Computed values

Task: estimate the r2SCAN result for HfNbCAl (P63mc, #186).
Answer: electrical resistivity at 300 K 20.0 μΩ cm

Measurements on unstrained NbAlSr2O6 (Fm-3m) find a static permittivity of 25 (ceramic, microwave frequency).
Q: What does r2SCAN give for double perovskite NbAlSr2O6 (+1.6% [110] uniaxial strain)?
A: The static ε_r is 27.3.

Q: What does r²SCAN+D3(BJ) give for Ta4Ti4SeS3 (I4mm, #107)?
A: The atomic volume is 17.0 Å³/atom.

Task: estimate the SOGGA result for MnCd2Se3 (P63mc, #186) (remark: not the ground state).
Answer: magnetization M 0.83 μB per atom

Task: estimate the PET-MAD-S 1.6 (machine-learned potential) result for Zn2C (P63/mmc, #194) (fixed Al2C cell).
Answer: lowest zone-center optical phonon frequency (negative if imaginary) 29.76 cm^-1

Task: estimate the PBEsol result for BaAg2PtSi (I4mm).
Answer: enthalpy of formation -0.37 eV atom⁻¹

Q: What does r2SCAN give for Ga2InPAs2 (Cm, #8)?
A: The atomic volume is 23.6 Å³/atom.

Q: What does PET-OMAD-S (machine-learned potential) give for Ga2Hg2Cu2TeS5 (P1, #1)?
A: The enthalpy of formation is -0.39 eV atom⁻¹.

Q: What does r2SCAN give for Na2LuScSeS3 (Pm)?
A: The enthalpy of formation is -2.03 eV atom⁻¹.

Q: What does optPBE-vdW give for MgNbIrZn (F-43m) (remark: without LO-TO splitting)?
A: The highest-frequency Γ mode without LO–TO splitting is 292 cm^-1.

Task: estimate the r2SCAN result for Pb4SSe2Te (R3m).
Answer: atomic volume 30.0 Å³/atom

Q: What does HSE12s+SOC give for WB2 (R-3m, #166)?
A: The average DOS within approximately ±0.2 eV of the Fermi level is 0.256 states/eV per atom.

Q: What does vdW-DF-cx give for InGe2 (C2/m, #12)?
A: The enthalpy of formation is 0.14 eV atom⁻¹.

Q: What does r²SCAN+rVV10 give for VMgI4 (R-3m, #166) (+2.4% [11-20] uniaxial strain)?
A: The max. atomic spin moment m_s is 2.822 μ_B.

Q: What does HSE12 give for Ge3Si (R3m) (+2% biaxial strain in the (0001) plane)?
A: The atomic volume is 22.7 Å³/atom.

Task: estimate the r2SCAN result for AlInV4C2 (P-6m2, #187).
Answer: atomic volume 12.5 Å³/atom

Q: What does PBEsol give for NiCr4AgS8 (F-43m, #216) (remark: doubtful)?
A: The magnetization M is 0.65 μB per atom.

Task: estimate the MACE-MPA-0 (machine-learned potential) result for Cr2SrC2 (I4/mmm, #139).
Answer: modulus of rigidity (Hill average) 27.56 GPa, aggregate Young's modulus Y (VRH) 75.93 GPa, C11 214.0 GPa, C12 83.68 GPa, C13 49.49 GPa and C33 156.2 GPa

Q: What does r²SCAN+rVV10 give for MgSO4 (Pmn21, #31)?
A: The theoretical E_g^dir is 6.832 eV.

Q: What does optB86b-vdW give for Al2Mg2S3Te2 (P-3m1, #164) (-0.8% isotropic strain within the (0001) plane)?
A: The strain energy per atom is 1.126 meV per atom and the average in-plane normal stress (+ tensile, − compressive) is -0.913 GPa.

Task: estimate the rVV10 result for Al3AuMg3Si2 (P-62m, #189).
Answer: enthalpy of formation -0.18 eV atom⁻¹

Q: What does LDA give for SnCdSb2 (I-42d, #122)?
A: The atomic volume is 33.2 Å³/atom.

Experimentally, unstrained SO3 (P21/c) has a volume of 13.78 Å³/atom (diffraction).
Task: estimate the SevenNet-l3i5+D3(BJ) (machine-learned potential) result for SO3 (P21/c, #14) (+0.75% isotropic strain within the (001) plane).
Answer: atomic volume 13.8 Å³/atom

Q: What does HSEsol give for Ru2TbB2 (I4/mmm, #139) (-0.5% [110] uniaxial strain)?
A: The magnetization M is 1.22 μB per atom.